Zn(OH)F (Pnma): calculated and measured properties

Volume. Calculations give 8.964 Å³/atom with DFT-LDA, 9.17 Å³/atom with r2SCAN+rVV10, 9.873 Å³/atom with optPBE-vdW, 9.58 Å³/atom with HSE06 hybrid DFT, 9.937 Å³/atom with SevenNet-l3i5 (machine-learned potential), 9.357 Å³/atom with DFT (PBEsol), 9.33 Å³/atom with r2SCAN meta-GGA, 9.895 Å³/atom with PET-OMat-S (machine-learned potential) and 9.44 Å³/atom with AM05. Experiment gives 9.38 Å³/atom (diffraction).